DFT results

| formula | symmetry | system | lab value | functional | remark | result |
|---|---|---|---|---|---|---|
| hydrogen bromide | I4mm, no. 107 | - | - | r2SCAN+D3(BJ) | doubtful | lattice constant a 4.126 Å |
| MgHgZn2Te4 | Amm2, no. 38 | -1% biaxial strain in the (010) plane | - | HSE06 hybrid DFT | - | lattice constant a 4.420 Å; lattice constant b 8.973 Å; lattice constant c 12.62 Å; density 5.746 g/cm³; mean distance to the nearest neighbour 2.697 Å; shortest distance from Mg to its first shell of neighbours 2.768 Å |
| MnFe2Pt2Ni5 | P4/mmm, no. 123 | - | - | r2SCAN meta-GGA | - | lattice constant a 2.650 Å; lattice constant c 17.49 Å; density 11.49 g/cm³; mean distance to the nearest neighbour 2.538 Å |
| tetrafluorobenzene | P21/c, no. 14 | at 8 GPa | C6H2F4 (P21/c): a = 4.472, b = 10.285, c = 6.342 Å (single crystal, 135 K, single-crystal diffraction, on the paper's own axes) | r2SCAN+D3(BJ) | - | lattice constant a 4.103 Å; lattice constant b 9.127 Å; lattice constant c 5.520 Å; density 2.475 g/cm³; mean distance to the nearest neighbour 1.248 Å; shortest distance from F to its first shell of neighbours 1.336 Å |
| Pb3SnTe4 | C2/m, no. 12 | +1% biaxial strain in the (001) plane | - | r2SCAN meta-GGA | - | lattice constant a 15.39 Å; lattice constant b 4.638 Å; lattice constant c 7.897 Å; density 7.476 g/cm³; mean distance to the nearest neighbour 3.232 Å; shortest distance from Te to its first shell of neighbours 3.209 Å |
| AgZrNO | P4/mmm | - | - | r2SCAN meta-GGA | - | lattice constant a 3.339 Å; lattice constant c 4.415 Å; density 7.727 g/cm³; mean distance to the nearest neighbour 2.207 Å; shortest distance from N to its first shell of neighbours 2.207 Å; longest distance from N to its first shell of neighbours 2.361 Å |
| molybdenum(III) sulfide | P21/m, no. 11 | +0.75% biaxial strain in the (001) plane | unstrained Mo2S3 (monoclinic, P21/m): density = 5.91 g/cm³ | r2SCAN meta-GGA | - | lattice constant a 6.187 Å; lattice constant b 3.229 Å; lattice constant c 8.654 Å; density 5.678 g/cm³; mean distance to the nearest neighbour 2.384 Å; shortest distance from Mo to its first shell of neighbours 2.323 Å |
| elemental fluorine | Fmmm, no. 69 | at 2 GPa | F2 (solid) at ambient pressure: density = 1.9 g/cm³ | HSE06+D3 | - | lattice constant a 3.031 Å; lattice constant b 4.965 Å; lattice constant c 7.006 Å; density 2.394 g/cm³; mean distance to the nearest neighbour 1.388 Å; shortest distance from F to its first shell of neighbours 1.388 Å |
| CoAg2Ni6Cu6 | Fmm2 | at 4 GPa | - | DFT (PBEsol) | - | lattice constant a 3.598 Å; lattice constant b 10.80 Å; lattice constant c 17.55 Å; density 9.819 g/cm³; mean distance to the nearest neighbour 2.443 Å; shortest distance from Ag to its first shell of neighbours 2.511 Å |
| Au | Fm-3m | +0.75% biaxial strain in the (111) plane | unstrained Au (cubic, Fm-3m): a = 4.07 Å; unstrained Au (native gold, Fm-3m): density = 19.3 g/cm³ | r2SCAN meta-GGA | - | lattice constant a 4.129 Å; density 18.59 g/cm³; mean distance to the nearest neighbour 2.900 Å; shortest distance from Au to its first shell of neighbours 2.900 Å; longest distance from Au to its first shell of neighbours 2.940 Å; strain normal to the (111) plane -1.304 % |
| CuGaF4 | P-43m, no. 215 | at 4 GPa | - | r2SCAN meta-GGA | doubtful | lattice constant a 4.351 Å; density 4.219 g/cm³; mean distance to the nearest neighbour 1.817 Å; mean distance from the Ga site to its 4 nearest neighbours 1.783 Å |
| C4F6 | R-3m, no. 166 | at 1.5 GPa | - | HSE06+D3 | - | lattice constant a 7.402 Å; lattice constant c 7.808 Å; density 2.179 g/cm³; mean distance to the nearest neighbour 1.310 Å; shortest distance from F to its first shell of neighbours 1.340 Å; longest distance from F to its first shell of neighbours 1.340 Å |
| Pb2STe | P4/mmm, no. 123 | - | - | r2SCAN meta-GGA | - | lattice constant a 4.449 Å; lattice constant c 6.290 Å; density 7.656 g/cm³; mean distance to the nearest neighbour 3.145 Å; shortest distance from Pb to another atom 3.145 Å |
| Ti5Ni3 | P4/mmm, no. 123 | +2.4% biaxial strain in the (001) plane | - | r2SCAN meta-GGA | - | lattice constant a 3.047 Å; lattice constant c 12.41 Å; density 5.985 g/cm³; mean distance to the nearest neighbour 2.609 Å; shortest distance from Ti to its first shell of neighbours 2.563 Å; longest distance from Ti to its first shell of neighbours 3.262 Å |
| Ba2Cu2BiAs | P-6m2 | at 0.5 GPa | - | r2SCAN meta-GGA | - | lattice constant a 9.035 Å; lattice constant c 9.405 Å; density 6.850 g/cm³; mean distance to the nearest neighbour 2.832 Å; shortest distance from Cu to its first shell of neighbours 2.426 Å; longest distance from Cu to its first shell of neighbours 2.761 Å |
| Bi5SbS4Te5 | P3m1, no. 156 | -1% biaxial strain in the (0001) plane | - | HSE06+D3 | - | lattice constant a 4.150 Å; lattice constant c 30.34 Å; density 7.092 g/cm³; mean distance to the nearest neighbour 2.906 Å; shortest distance from Te to its first shell of neighbours 2.945 Å; longest distance from Te to its first shell of neighbours 3.225 Å |
| Ag2CuAsO4 | P1, no. 1 | - | - | r2SCAN meta-GGA | - | lattice constant a 5.002 Å; lattice constant b 5.064 Å; lattice constant c 5.292 Å; density 6.422 g/cm³; mean distance to the nearest neighbour 1.901 Å |
| Sc2ZrPd | P4/mmm | -1% biaxial strain in the (001) plane | - | r2SCAN meta-GGA | - | lattice constant a 3.287 Å; lattice constant c 7.645 Å; density 5.780 g/cm³; mean distance to the nearest neighbour 2.926 Å; shortest distance from Zr to its first shell of neighbours 3.201 Å; longest distance from Zr to its first shell of neighbours 3.287 Å |
| Sr2ZnPAs | Cmc21, no. 36 | at 4 GPa | - | r2SCAN meta-GGA | - | lattice constant a 4.186 Å; lattice constant b 15.82 Å; lattice constant c 7.396 Å; density 4.697 g/cm³; mean distance to the nearest neighbour 2.673 Å; mean distance from the As site to its 8 nearest neighbours 2.981 Å |
| BaCuTiH6 | F-43m, no. 216 | +0.5% uniaxial strain along [111] | - | DFT (PBEsol) | - | lattice constant a 7.546 Å; density 3.938 g/cm³; mean distance to the nearest neighbour 1.935 Å; shortest distance from H to its first shell of neighbours 1.827 Å; longest distance from H to its first shell of neighbours 1.955 Å; mean transverse strain -0.371 % |
| C14H22CuN4 | P-1, no. 2 | at 0.5 GPa | C14H22CuN4 (P-1): a = 7.916, b = 8.889, c = 10.77 Å (single crystal, 173 K, single-crystal diffraction, on the paper's own axes) | r2SCAN+D3(BJ) | doubtful: two programs disagree under rVV10 | lattice constant a 7.193 Å |
| Nb2MoTe6 | C2/m | - | - | r2SCAN+D3(BJ) | - | lattice constant a 17.55 Å; lattice constant b 3.635 Å; lattice constant c 8.079 Å; density 7.254 g/cm³; mean distance to the nearest neighbour 2.722 Å; β of the conventional cell 111.5 ° |
| V3SnO8 | P2 | +0.75% biaxial strain in the (100) plane | - | r2SCAN meta-GGA | - | lattice constant a 4.503 Å; lattice constant b 5.550 Å; lattice constant c 4.975 Å; density 5.336 g/cm³; mean distance to the nearest neighbour 1.868 Å; shortest distance from V to its first shell of neighbours 1.824 Å |
| Th4N2Bi2SO | C222, no. 21 | +0.5% biaxial strain in the (100) plane | - | HSE06 hybrid DFT | - | lattice constant a 5.913 Å; lattice constant b 13.29 Å; lattice constant c 5.962 Å; density 10.08 g/cm³; mean distance to the nearest neighbour 2.621 Å; shortest distance from N to its first shell of neighbours 2.462 Å |
| Ti7Mo6 | R-3m, no. 166 | +0.75% biaxial strain in the (0001) plane | - | r2SCAN meta-GGA | - | lattice constant a 5.185 Å; lattice constant c 28.20 Å; density 6.910 g/cm³; mean distance to the nearest neighbour 2.664 Å; shortest distance from Ti to its first shell of neighbours 2.388 Å; longest distance from Ti to its first shell of neighbours 3.233 Å |
| C4H10O | P1 | at 1.5 GPa | C4H10O (P1): a = 5.101, b = 5.531, c = 9.032 Å (110 K, powder X-ray diffraction, on the paper's own axes) | rVV10 | - | lattice constant a 4.868 Å; lattice constant c 8.449 Å; density 1.207 g/cm³; mean distance to the nearest neighbour 1.086 Å; shortest distance from C to its first shell of neighbours 1.096 Å; longest distance from C to its first shell of neighbours 1.104 Å |
| CoPt4Ni3Si4 | Pm, no. 6 | -1.5% biaxial strain in the (001) plane | - | r2SCAN meta-GGA | - | lattice constant a 5.793 Å; lattice constant b 3.621 Å; lattice constant c 7.149 Å; density 12.49 g/cm³; mean distance to the nearest neighbour 2.311 Å; shortest distance from Ni to its first shell of neighbours 2.209 Å |
| Na5AgAs2S8 | Pm, no. 6 | - | - | r2SCAN meta-GGA | - | lattice constant a 6.812 Å; lattice constant b 8.094 Å; lattice constant c 7.467 Å; density 2.538 g/cm³; mean distance to the nearest neighbour 2.361 Å; β of the conventional cell 91.04 ° |
| Pd5Ag2As | I4/mmm, no. 139 | -0.75% biaxial strain in the (110) plane | - | r2SCAN meta-GGA | - | lattice constant a 4.222 Å; lattice constant c 14.01 Å; density 10.94 g/cm³; mean distance to the nearest neighbour 2.698 Å; shortest distance from As to its first shell of neighbours 2.658 Å; longest distance from As to its first shell of neighbours 3.016 Å |
| InGa3Al4N8 | P3m1, no. 156 | - | - | HSE06 hybrid DFT | - | lattice constant a 3.179 Å; lattice constant c 20.71 Å; density 4.983 g/cm³; mean distance to the nearest neighbour 1.914 Å; shortest distance from N to its first shell of neighbours 1.867 Å; longest distance from N to its first shell of neighbours 2.053 Å |
| BaPt | P63/mmc, no. 194 | - | a = 5.057, c = 5.42 Å (293 K, diffraction) | DFT (PBEsol) | - | lattice constant a 5.003 Å; lattice constant c 5.397 Å; density 9.437 g/cm³; mean distance to the nearest neighbour 2.943 Å |
| Tm2PdPtSb2 | P-4m2 | - | - | DFT (PBEsol) | - | lattice constant a 4.608 Å; lattice constant c 6.520 Å; density 10.59 g/cm³; mean distance to the nearest neighbour 2.820 Å |